[r2SCAN] Sc4O4S3(100) (Amm2, orthorhombic), top layer half a layer of ScO, then S, from the bulk band edges: ionization potential = 5.37 eV
[r2SCAN+U] Y2MnO4(AsO4) (I-4m2, tetragonal), (110)-oriented surface, top layer 2 O, then YMn, from the bulk band edges: ionization potential = 7.11 eV
[r2SCAN+rVV10] NaBr·2H2O(010) (P2_1/c, monoclinic), top layer H (out of HO), then O (out of HO) and H, from the bulk band edges: ionization potential = 6.29 eV
[HSE06] orthorhombic MgGeN2 (Pna21), (010) surface, ending in N over MgGe, from the bulk band edges: ionization potential = 6.43 eV
[HSE06] Sr2Mn3(HPO4)2(PO4)2(10-1) (P2_1/c, monoclinic), top layer O, then O and Sr, from the bulk band edges: ionization potential = 7.28 eV
[HSE06] C10H18N2O7(010) (Pc, monoclinic), top layer H (out of CHO), then O (out of CO), HO (out of H2O), H (out of H2O), CH, C (out of CO), CO (out of CHO) and C, from the bulk band edges: ionization potential = 7.79 eV
[r2SCAN] anosovite-type Ta3N5(001), top layer half a layer of TaN, then N, from the bulk band edges: ionization potential = 5.46 eV [lab value: Ta3N5 (orthorhombic, Cmcm): ionisation energy 6.2 eV (nanostructure, UPS)]
[HSE06] C6H3B3F9K3(010) (P-1, triclinic), top layer F, then KHF, from the bulk band edges: ionization potential = 6.88 eV
[r2SCAN+rVV10] Ag3SbSe2S2(001) (C2, monoclinic), top layer half a layer of Ag, then Se, from the bulk band edges: ionization potential = 5.52 eV
[HSE06] C12H16AgClN4O6(001) (P-42_1c, tetragonal), top layer 2 H, then 2 H (out of H2O2), 2 C (out of C2N2), 2 H, C2O (out of C4O), half a layer of H, 2 C (out of C4O), 2 N (out of C2N2), 2 O (out of H2O2) and AgCl, from the bulk band edges: ionization potential = 5.35 eV
[HSE06] CuGaTeS(11-1) (Cc, monoclinic), top layer Te, then Ga, from the bulk band edges: ionization potential = 5.30 eV
[r2SCAN+rVV10] CuHgSCl(010) (Pmma, orthorhombic), top layer HgS, then CuCl, from the bulk band edges: ionization potential = 4.72 eV
[HSE06] CaBi2O4(110) (C2/c, monoclinic), top layer Bi, then CaO3, from the bulk band edges: ionization potential = 5.37 eV
[HSE06] BeB12C2 (R-3m), (0001) surface, ending in 3 B over C, from the bulk band edges: ionization potential = 5.91 eV
[HSE06] Mo8O23 (P2/c), (001) surface, ending in half a plane of O over MoO, half a plane of O and 2 O, from the bulk band edges: ionization potential = 6.90 eV
[HSE06] ordered W0.25Mo0.75S2(0001) (P-6m2, hexagonal), top layer S, then Mo, S, S, Mo, S, S and Mo, from the bulk band edges: ionization potential = 5.63 eV